DFT results

GFN1-xTB (tight binding) run on zinc-blende gallium arsenide in F-43m finished: volume = 24.1 Å3/atom [lab value: volume 22.59 Å³/atom (diffraction)]
DFT (PBE) run on InGaSb2 in P3m1, +1% axial strain in the [1-100] direction finished: volume = 33.4 Å3/atom
rVV10 run on InB2Sb3 in Fmm2 finished: volume = 26.8 Å3/atom
MACE-MPA-0 (machine-learned potential) run on Ti3Cu2Al2 in I4mm, -3% biaxial strain parallel to (001) finished: volume = 14.5 Å3/atom
DFT (PBEsol) run on SrEuTi2O6 in Fm-3m, external pressure of 12 GPa finished: volume = 11.1 Å3/atom
PBEsol+D3(BJ) run on CaF2 in Fm-3m, at 2.5 GPa finished: volume = 12.7 Å3/atom [lab value: CaF2 (Fm-3m) at ambient pressure: volume 13.50 Å³/atom (100 K, diffraction)]
PET-OMat-S (machine-learned potential) run on Ta2NbCN2 in Cm, ordered Cm structure with 56% unlike-atom pairs finished: volume = 11.8 Å3/atom
DFT (PBEsol) run on Sn2GeSi5 in Cm finished: volume = 23.5 Å3/atom
SevenNet-0 (machine-learned potential) run on RuPdIr2Ge4 in Pm (remark: doubtful: it relaxed to a cell whose proportions differ from the given one's by over 8%) finished: volume = 16.1 Å3/atom
DFT (PBEsol) run on VTiTaC3 in I4mm finished: volume = 10.0 Å3/atom
WC run on ferroelectric lithium niobate in R3c, +2.4% axial strain in the [0001] direction finished: volume = 10.7 Å3/atom [lab value: unstrained LiNbO3 (R3c): volume 10.62 Å³/atom (293 K, diffraction)]
vdW-DF-cx run on Ga2NAs in Cm, +0.5% biaxial strain in the (001) plane finished: volume = 17.2 Å3/atom
SevenNet-l3i5 (machine-learned potential) run on rock-salt tin monosulfide, +2% biaxial strain parallel to (001) finished: volume = 25.8 Å3/atom [lab value: unstrained SnS (Fm-3m): volume 24.39 Å³/atom (diffraction)]
SCAN run on NaCl-type silver chloride finished: volume = 21.1 Å3/atom [lab value: volume 21.33 Å³/atom (diffraction)]
GFN1-xTB (tight binding) run on Ge2SiC in Pmm2, external pressure of 6 GPa finished: volume = 16.8 Å3/atom
DFT-LDA run on HfZr2VTe8 in P3m1 finished: volume = 26.9 Å3/atom